First-principles data

* AuGaLi2 in F-43m, cubic: DFT (LDA) lowest optical phonon at the zone centre (negative if imaginary) 142.8 cm⁻¹
* ordered Cd0.5Zn0.5Se in P-4m2, tetragonal, (001) biaxial strain, ε = +2%: r²SCAN+rVV10 calculated band gap 1.25 eV [experiment: unstrained Cd0.5Zn0.5Se (alloy, F-43m): band gap 2.1 eV (experimental value quoted from Adachi's 2009 compilation)]